Computed values

* Ba4CaF10 (I4/m), (100) surface plane, 9.5 Å thick: HSE06 computed VBM–CBM gap 5.5 eV
* elemental silicon (Si) (C2/m), (100) surface plane, film thickness: 12.0 Å, termination: H: HISS computed VBM–CBM gap 2.0 eV; vs experiment: bulk Si (diamond, Fd-3m): band gap 1.11 eV (298 K)
* elemental selenium (Se), (001)-oriented film, ca. 11 Å thick, outermost selenium exchanged for sulfur: HSE12s computed VBM–CBM gap 0.0 eV
* Mn2CoZn (P4mm): PBEsol (remark: doubtful) computed VBM–CBM gap 0.0 eV
* Ba4PI5 (C2/m), (010) surface plane, 9.7 Å thick: r2SCAN computed VBM–CBM gap 2.0 eV
* BaPd2InGe (P4/nmm), (100) surface plane, 9.0 Å thick: HSE06 computed VBM–CBM gap 0.0 eV
* MgGa3 (Pm-3m), (111) surface plane, 9.5 Å thick: r2SCAN computed VBM–CBM gap 0.0 eV
* Hf3Zr3GeSi2 (P-62m): optB88-vdW computed VBM–CBM gap 0.0 eV
* C49 titanium disilicide (Cmcm), (110) surface plane, 13.6 Å thick: HSE06 computed VBM–CBM gap 0.0 eV; vs experiment: bulk TiSi2 (C49, Cmcm): band gap 0 eV (metallic, no gap)
* Ru3Rh2CoAl6 (Immm), (001) surface, 12.5 Å film: HSE06 computed VBM–CBM gap 0.0 eV
* Ga2PAs (Pmc21): HSE03 computed VBM–CBM gap 1.6 eV; vs experiment: Ga2PAs (alloy, F-43m): band gap 2.0 eV (300 K)
* Ce3SnS8 (Pm-3m): r2SCAN computed VBM–CBM gap 0.0 eV
* AlGaPSb (Pm): vdW-DF2 computed VBM–CBM gap 0.0 eV
* In3AlAs4 (P3m1): HISS computed VBM–CBM gap 1.1 eV
* HfSe (I41md), (100) surface plane, 10.6 Å thick: HSE06 computed VBM–CBM gap 0.3 eV
* Zr2PtGe, (010) film, about 8 Å thick (on the ordered crystal's own axes): HISS computed VBM–CBM gap 0.0 eV
* Ba2Pb2HfZr3O12 (P-4m2): evGW@r2SCAN computed VBM–CBM gap 3.8 eV
* SrPtAl2Si (I4mm), (100) surface plane, 8.4 Å thick: HSE06 computed VBM–CBM gap 0.0 eV
* In2Ga4Te5Se (Cm), 2D sheet, 2L: HSE06+D3(BJ) computed VBM–CBM gap 1.9 eV
* GeSiC (I41md), (110) surface plane, 7.1 Å thick: r2SCAN computed VBM–CBM gap 0.5 eV
* ScV2 (I4/mmm), (110) surface plane, 9.0 Å thick: PBEsol+DMFT computed VBM–CBM gap 0.0 eV
* Ni3In (I4/mmm): PBEsol computed VBM–CBM gap 0.0 eV; vs experiment: Ni3In (P63/mmc): band gap 0 eV (a metal, no gap)
* Hf5TaC6 (C2/m), (010) surface, 4.9 Å film: HSE06 computed VBM–CBM gap 0.0 eV
* rutile-type ruthenium oxide, (110) surface plane, 6.3 Å thick: HSEsol computed VBM–CBM gap 0.0 eV; vs experiment: bulk RuO2 (P42/mnm): band gap 0 eV (a metal, no gap)